La3Ru2In3 in C2/m, (001) surface by r²SCAN → E_vac − EF 2.95 eV
InRh2V in Fm-3m, (110) surface by r²SCAN → γ_surf 1.48 J m⁻²
LiNbN2 in R-3m, (0001) surface by r²SCAN (remark: may be polar) → γ_surf 1.90 J m⁻²
Tm2Cr2O7 in P21 by r2SCAN+U (remark: 4f levels left out) → calculated lowest direct bandgap 0.89 eV
C2CrMgO6 in P-1 by r2SCAN+U+rVV10 → D_calc 3.39 g cm⁻³, E_compound − E_competing phases 75 meV/atom
Co2FePd2Pt in Cmmm by r²SCAN → D_calc 11.93 g cm⁻³, E_compound − E_competing phases 64 meV/atom, atomization energy per atom 4.77 eV per atom, DOS at EF 0.62 per eV per atom
GeO3Sr in Pm-3m by r²SCAN → calculated energy gap 0.86 eV [measured: band gap 2.7 eV (cubic perovskite)]
Co2LaTl in Pmma by a learned potential, on a structure that the potential relaxed and DFT didn't → volume after relaxation with a machine-learning interatomic potential instead of DFT 19.72 A^3/atom, formation energy from a machine-learning potential on its own relaxed structure without DFT relaxation -0.185 eV per atom, MLP-predicted formation energy with respect to competing phases for a structure relaxed by the MLP only, without DFT 94 meV/atom